DFT results

Task: estimate the DFT-LDA result for Rb4PdPtH4 in Cmmm (on the lattice of Cs4PdPtH4).
Answer: computed lowest direct bandgap 0.948 eV

Task: estimate the r²SCAN result for orthorhombic NbRuIrCo in No. 47 ((001) in-plane biaxial strain of -1.6%).
Answer: cell volume per atom 13.5 Å3/atom

Q: What does EAM (force field) give for tetragonal NiCuAl2 in No. 123 (remark: without LO-TO splitting)?
A: The top zone-centre optical mode is 317 cm-1.

Q: What does r²SCAN give for tetragonal V4Rh in No. 87 (remark: without LO-TO splitting)?
A: The top zone-centre optical mode is 314 cm-1.

Q: What does GGA-PBEsol give for anhydrite (CaSO4) (-1.6% uniaxial strain parallel to [100])?
A: The cell volume per atom is 12.5 Å3/atom.
When unstrained CaSO4 (Cmcm) is measured, the volume is 12.72 Å³/atom (diffraction).

Q: What does GGA-PBEsol give for trigonal Sn2SiC in No. 156 (remark: without LO-TO splitting)?
A: The top zone-centre optical mode is 783 cm-1.

Task: estimate the HISS result for BaIrRhO6 in P312 (remark: doubtful).
Answer: computed E_gap 0.83 eV

Q: What does BEEF-vdW give for TaTiRu4Rh2 in P4/mmm?
A: The electronic DOS in a window of about ±0.2 eV centered on the Fermi energy is 1.133 states/eV per atom.

Task: estimate the PET-OMAD-S (machine-learned potential) result for LuIn6GaN8 in P3m1.
Answer: lowest ω_opt(Γ) (< 0 if imaginary) 33.61 cm-1, average κL at 300 K 30.31 W/(m K), κL (⊥ c, 300 K) 36.27 W/(m K), c-axis component of the lattice thermal conductivity tensor at 300 K 18.37 W/(m K) and mean phonon thermal conductivity κph at 300 K, excluding phonon-isotope scattering 30.57 W/(m K)

Q: What does r²SCAN give for rhombohedral CoNi3 in No. 166 ((0001) in-plane biaxial strain of +0.8%)?
A: The out-of-plane strain normal to (0001) is -0.434 %.

Task: estimate the HISS result for orthorhombic ZrPd2 in No. 69.
Answer: cell volume per atom 17.1 Å3/atom

Q: What does rVV10 give for trigonal Hf2SnS2Se4 in No. 156 (+1% uniaxial strain parallel to [11-20]) (remark: without LO-TO splitting)?
A: The top zone-centre optical mode is 304 cm-1.

Task: estimate the GGA-PBEsol result for tetragonal BeAg2Br4 in No. 121.
Answer: bulk modulus 18 GPa

Task: estimate the HSE result for Co3Al2Ge2 in Immm (+0.5% biaxial strain in the (100) plane).
Answer: computed E_gap 0.00 eV

Task: estimate the GGA-PBEsol result for tetragonal Sc2PdSi2 in No. 127.
Answer: elastic stiffness constant C33 200.1 GPa, elastic stiffness constant C44 96.95 GPa, Poisson's ratio (Voigt–Reuss–Hill average) 0.243, longitudinal wave velocity of the polycrystalline aggregate 6.818 km s⁻¹, polycrystalline transverse sound velocity 3.974 km s⁻¹ and elastic Debye temperature θD 515.1 K

Task: estimate the r²SCAN result for orthorhombic Ta2Nb3Bi in No. 38.
Answer: cell volume per atom 19.0 Å3/atom

Task: estimate the HSE result for trigonal Co2Al2Si in No. 164.
Answer: lowest ω_opt(Γ) (< 0 if imaginary) 242.2 cm-1

Q: What does HSE give for trigonal ordered CdSe0.5Te0.5 in No. 156?
A: The computed E_gap is 1.04 eV.

Q: What does HSE give for Co2Zn2Ge in P-3m1 (-0.8% uniaxial strain along [11-20])?
A: The computed E_gap is 0.00 eV.

Q: What does r²SCAN give for orthorhombic LaCuAl3 in No. 42?
A: The electronic DOS in a window of about ±0.4 eV centered on the Fermi energy is 0.286 states/eV per atom and the highest Γ-point phonon frequency of the simulation cell is 331.6 cm-1.

Q: What does r²SCAN give for TiGaSb in P4/nmm?
A: The bulk resistivity × MFP, c direction is 14.29 10⁻¹⁶ Ω m².

Task: estimate the rev-vdW-DF2 result for tetragonal Pt5GaP in No. 123 (-4.5% strain along the [110] axis, no transverse cell relaxation).
Answer: electronic DOS in a window of about ±0.2 eV centered on the Fermi energy 0.195 states/eV per atom, strain energy 44.97 meV/atom and σ_uniaxial (tensile > 0) -22.59 GPa

Task: estimate the optB88-vdW result for tetragonal Sc2ZrIn in No. 123.
Answer: enthalpy of formation -0.27 eV/atom

Q: What does r2SCAN+rVV10 give for Pb2CdO2I2 in C2/m?
A: The crystallographic density Dx is 7.589 g/cm³, the mean nearest-neighbour (NN) spacing is 2.462 Å, the a-axis length is 12.54 Å, the lattice parameter b is 4.020 Å, the c lattice constant is 8.350 Å and the cell angle beta (conventional cell) is 122.3 degrees.